DFT results

Crystal & Symmetry & System & measured & Functional & Remark & Result \\
\hline
ZrSiGe2O8 & P2/m & - & - & PBEsol & - & volume 9.8 Å3/atom \\
palladium selenite (PdSeO3) & P2_1/m & - & a = 3.888, b = 6.417, c = 6.105 Å (single crystal, 193 K, single-crystal X-ray diffraction, on the paper's own axes) & rev-vdW-DF2 & - & lattice parameter a 3.882 Å; b-axis lattice constant 6.443 Å; c 6.057 Å; crystallographic density D_x 5.140 g/cc; mean NN distance 1.810 Å; β angle of the conventional unit cell 95.30 degrees \\
chromium thiophosphate (CrPS4) & C2/m & - & - & LDA & doubtful & reciprocal of the direction-averaged inverse hole effective mass 0.992 m₀ \\
wulfenite (lead molybdate) & I4_1/a & (001)-oriented surface, d_slab = 15.4 Å & - & PBE & - & ionisation energy 7.20 eV \\
SnNiAs2 & R3m & (11-20)-oriented surface, d_slab = 8.0 Å & - & LDA & - & density of states N(E) averaged over approximately E_F ± 0.2 eV 0.552 states/eV per atom \\
1T-hafnium diselenide & - & - & - & optB88-vdW & - & reciprocal of the direction-averaged inverse hole effective mass 0.305 m₀ \\
tin monoxide (SnO) & Pmn2_1 & - & SnO (P4/nmm): volume 17.48 Å³/atom (diffraction) & PBE+D3(BJ) & - & volume 18.5 Å3/atom \\
ordered CoGe0.5Si0.5 & P2_1 & (100)-oriented surface, d_slab = 13.5 Å & - & PET-OMat-S (machine-learned potential) & - & γ_surf 1.39 J/m² \\
beta-gallium oxide & C2/m & (100)-oriented surface, d_slab = 18.2 Å & - & PBE+D3(BJ) & doubtful: it includes the strain energy of another functional's geometry & γ_surf 0.77 J/m² \\
Bi2ScSbTe6 & - & Ga_Bi defect (site 2 of 2) in a sheet, 1 of 4 replaced & - & r²SCAN+rVV10 & doubtful & conduction band minimum below the vacuum level 4.22 eV \\
iron selenide (FeSe) & P4/nmm & sheet, 1-layer-thick film & - & PBE & doubtful & density of states N(E) averaged over approximately E_F ± 0.2 eV 0.721 states/eV per atom \\
Mo2W2S7Se & Pm & - & - & PBE+D3(BJ) & doubtful & electron band mass 0.58 m₀ \\